Computed values

HSE06 hybrid DFT gives half-Heusler AsCaLi a volume of 24.5 Å³/atom.

r2SCAN meta-GGA predicts that AgF₆Na₂Zn (space group P2₁/c, monoclinic) has a density of 4.34 g/cm³, an energy above competing phases of 16 meV/atom and a cohesive energy of 3.54 eV/atom.

r2SCAN meta-GGA predicts that Cu₆Nb₇ (space group R-3m, rhombohedral) has a volume of 15.0 Å³/atom.

r²SCAN+U gives LiMgO₄V (space group Cmcm, orthorhombic) a magnetic moment of 0.00 μB/atom.

HSE06 hybrid DFT gives Ca2YInSe4 (space group Cmmm) a calculated band gap of 1.11 eV.

r²SCAN+rVV10 gives CsO₂Rh (space group P6₃/mmc, hexagonal) a density of 7.62 g/cm³, an energy above competing phases of 106 meV/atom and a cohesive energy of 4.21 eV/atom.

r²SCAN+U predicts that Cl₁₂Mg₃W₂ (space group P-31m, trigonal) has a formation energy of -1.64 eV/atom.

r²SCAN+rVV10 gives HfO₅TeZr₂ (space group Pmmn, orthorhombic) an exfoliation energy of 23.6 meV/Å².

DD-r²SCANH with spin-orbit coupling predicts that Pb3TiO5 (space group P1) has a calculated band gap of 3.98 eV.

r2SCAN meta-GGA predicts that MnN₂Sn (space group Pna2₁, orthorhombic) has a formation energy of -0.17 eV/atom.

HSEsol gives HgSe₄SnTl₂ (space group I-42m, tetragonal) a calculated least direct gap of 0.99 eV, a density of 7.89 g/cm³ and an energy above competing phases of -12 meV/atom. As measured, HgSe4SnTl2 (I-42m) has a band gap of 1.26 eV and a density of 7.7871 g/cm³ (tetragonal, X-ray density).

r2SCAN meta-GGA predicts that Co₃Ta (space group R-3m, rhombohedral) has a shear modulus of 74 GPa and a Young's modulus of 203 GPa.

r2SCAN meta-GGA predicts that NpRu₂Si (space group Fm-3m, cubic) has a formation energy of -0.44 eV/atom.

r²SCAN+rVV10 gives cesium tetraiodogallate (space group I-4, tetragonal) a formation energy of -1.04 eV/atom.

GGA-PBE gives L21 MnNi₂Sn a density of 8.69 g/cm³, an energy above competing phases of 52 meV/atom, a cohesive energy of 4.29 eV/atom and a states at Fermi level of 0.63 per eV per atom.

r²SCAN+U gives manganese dioxide (space group Pa-3, cubic) a largest atomic moment of 2.63 μB, a magnetisation of 0.00 T and a lead of parallel spins over the best other order of -25.6 meV per magnetic atom. Measurements on MnO2 (rutile, P42/mnm) find an ordered moment of 2.34 μB (for Mn, neutron scattering).